According to DFT (r2SCAN), a neutral N-site vacancy (site 2 of 8) in Zn4Si3GeN8 [#1] (supercell of 32 atoms) has an average outward displacement of the defect's nearest neighbors of -0.057 Å and a maximum host-atom displacement Δr_max of 0.170 Å. According to DFT (PBEsol), a Hf2TiN3(001) slab [#139] (thickness t = 13.5 Å) has a density of states N(E) averaged over approximately EF ± 0.2 eV of 0.361 states/eV per atom. According to SevenNet-l3i5 (machine-learned potential), MnNiTe2 [R-3m] has a mean atomic volume of 19.8 A^3/atom. According to DFT (PBE), a wurtzite GaAs(10-10) slab [#186] (thickness t = 10.6 Å) has an ionization potential (IP) of 4.93 eV. When GaAs (F-43m) is measured, the ionisation energy is 5.56 eV. At the DFT (PBE) level, Ge5C3 [#215] shows a polycrystalline longitudinal elastic wave velocity vl of 6.612 km s⁻¹, a polycrystalline transverse sound velocity of 4.118 km s⁻¹ and a Debye characteristic temperature from elastic data of 548.3 K. At the DFT (LDA) level, a neutral C-site vacancy (site 1 of 6) in SnSi5C6 [#156] (48-site supercell, all Δμ = 0 relative to the elemental phases) (remark: doubtful: it includes the strain energy of another functional's geometry) shows a defect formation energy of 3.07 eV. At the DFT (r2SCAN) level, the neutral O self-interstitial in TiGeO4 [#113] (supercell of 24 atoms) shows a maximum host-atom displacement Δr_max of 0.476 Å. According to PBE+D3(BJ), As2S3 [#62] has a CBM effective mass of 0.36 m_0. According to DFT (PBE), a substitutional Sn impurity at the In site in In2GaTe3 [#164] (doped with 25% tin) has a density of states N(E) averaged over approximately EF ± 0.4 eV of 0.426 states/eV per atom. At the DFT (LDA) level, an AuCuAl2(100) slab [#11] (thickness t = 6.2 Å) shows a workfunction of 4.60 eV. According to BLYP, a WIrO4(100) slab [#65] (thickness t = 9.9 Å) has a density of states N(E) averaged over approximately EF ± 0.2 eV of 0.606 states/eV per atom. At the PET-OMat-S (machine-learned potential) level, an In2GaSb3(11-20) slab [#156] (thickness t = 9.0 Å) shows a surface energy γ of 0.35 J m-2. At the DFT (PBE) level, a substitutional Sn impurity at the Al site (11-fold site) in Cu2Al3 [#164] (doped with 11.1% tin) shows a density of states N(E) averaged over approximately EF ± 0.4 eV of 0.326 states/eV per atom. At the DFT (PBE) level, a neutral Li-site vacancy (next to 6 Cl) in Li5Cl4Br [#139] (50-site supercell, all Δμ = 0 relative to the elemental phases) (remark: doubtful: it includes the strain energy of another functional's geometry) shows a defect formation energy of 4.57 eV. According to DFT (LDA), PtNi3 [#12] has a magnetization M of 0.58 Bohr magnetons per atom. As measured, Ni0.75Pt0.25 (alloy) has a saturation moment per atom of 0.44 μB. According to DFT (PBEsol), the (001) facet of white tin (Sn) (thickness t = 6.3 Å) (remark: doubtful) has a workfunction of 4.10 eV. Measurements on Sn (β (white), I41/amd) find a work function of 4.42 eV (photoelectric). At the DFT (LDA) level, Ge3Si3N8 [P31c] shows a calculated largest energy gap near the Fermi level of 3.615 eV and a calculated ε(lowest unoccupied) − ε(highest occupied) of 3.615 eV. According to DFT (PBE), a ScTaO4(110) slab [#109] (thickness t = 9.5 Å) (remark: doubtful: it includes the strain energy of another functional's geometry) has a surface energy γ of 0.93 J m-2. At the DFT (PBEsol) level, a NiAg2Cu3(100) slab [#12] (thickness t = 4.0 Å) (remark: doubtful) shows a workfunction of 4.55 eV. According to PBEsol+U, neutral Cu in an interstitial position in GeSi3O8 [#5] (supercell of 24 atoms) has a cell spin magnetic moment of 1 μ_B and a max. atomic spin moment ms of 0.306 μ_B. According to DFT (PBEsol), a substitutional Sn impurity at the Ge site (site 2 of 3) in W4Ge3Si5 [#38] (sublattice concentration 1/6) has a ΔE_sub of 1.16 eV. At the DFT (PBEsol) level, beta-MnO2 (remark: not the ground state) shows a mean atomic volume of 9.2 A^3/atom. As measured, it has a volume of 9.25 Å³/atom (diffraction). At the DFT (PBE) level, a HgZnTe2(11-20) slab [#160] (thickness t = 9.1 Å) shows a mean distance to the closest neighbouring atom of 2.688 Å, a slab thickness between the outermost nuclei of 7.628 Å and a shortest nearest-neighbor distance of 2.630 Å. According to PBE+D3(BJ), a neutral K-site vacancy (next to 6 Cl) in K3Cl2Br [#187] (supercell of 24 atoms) has a calculated largest energy gap near the Fermi level of 4.863 eV and a calculated ε(lowest unoccupied) − ε(highest occupied) of 0.000 eV. According to MACE-MPA-0 (machine-learned potential), a TaVP2(100) slab [#44] (thickness t = 4.8 Å) has a surface energy γ of 2.31 J m-2. According to HSE06@PBE, a PbSnSeTe(11-20) slab [#160] (thickness t = 8.8 Å) has an ionization potential (IP) of 4.80 eV. At the DFT (PBE) level, a neutral Li-on-Pd antisite defect in LiPd2Sb [#225] (32-site supercell, all Δμ = 0 relative to the elemental phases) shows a defect formation energy of -0.12 eV. According to DFT (PBE), a neutral Nb interstitial in ilmenite-type LiNbO3 [R-3] (40-atom cell, from the pure elements) has a defect formation energy of 2.12 eV. According to WC, AuIn [#123] has a density of states N(E) averaged over approximately EF ± 0.2 eV of 0.278 states/eV per atom and a ⟨vF⟩ of 12.40 10⁵ m/s. At the DFT (PBE) level, a SnGeSi4(010) slab [#44] (8.1 Å thick hydrogen-passivated film) shows an excess energy per unit surface area vs. the bulk and free H2 molecules of 0.185 J m-2. According to DFT (PBEsol), a substitutional Ir impurity at the Co site (site 2 of 2) in FeCo3PtNi3 [#25] (doped with 16.7% iridium) has an a-axis length of 3.552 Å, a b of 5.102 Å, a lattice parameter c of 5.043 Å, an average distance from the dopant site to its 12 nearest neighbors of 2.554 Å and a change in average atomic volume of 2.503 %. At the DFT (PBEsol) level, Pd4GeSi [#12] shows an a-axis length of 7.184 Å, a b of 3.930 Å, a lattice parameter c of 7.213 Å, a volumetric mass density of 9.325 g/cm³, a mean distance to the closest neighbouring atom of 2.447 Å and an interaxial angle β in the conventional cell of 113.0 degrees.